First-principles data

[GGA-PBE] V6O13 (C2/m), -0.5% biaxial strain parallel to (001): mean atomic volume = 11.6 A^3/atom; vs measured: unstrained V6O13 (C2/m): volume 11.49 Å³/atom (diffraction)
[GGA-PBEsol] Pb3C2Ge (P3m1), +3% uniaxial strain along [0001]: mean atomic volume = 22.5 A^3/atom
[PET-OMat-S+D3(BJ) (machine-learned potential)] Sn3SiO8 (R-3): mean atomic volume = 10.3 A^3/atom
[LDA] V3TaNb2C6 (P-6): mean atomic volume = 10.9 A^3/atom
[PET-OMAD-S+D3(BJ) (machine-learned potential)] CsRbSnI6 (F-43m), uniaxial [111] strain of +1.5%: mean atomic volume = 39.1 A^3/atom
[Stillinger-Weber (force field)] Cd2SSe (Cm): mean atomic volume = 26.2 A^3/atom
[r²SCAN+D3(BJ)] Al4N3P (P-6m2): mean atomic volume = 18.0 A^3/atom
[LDA] PbHg4S5 (Imm2), -1% biaxial strain parallel to (100): mean atomic volume = 25.3 A^3/atom
[MACE-MPA-0 (machine-learned potential)] SrYIr4C4 (F222): mean atomic volume = 14.2 A^3/atom
[GGA-PBEsol] Ti5B2Si (I4/mcm): mean atomic volume = 13.1 A^3/atom
[SCAN] SrNi2As2 (I4/mmm): mean atomic volume = 17.8 A^3/atom
[PET-OMat-S (machine-learned potential)] AlMoRhCo (Pmmm), P = 7.5 GPa: mean atomic volume = 13.1 A^3/atom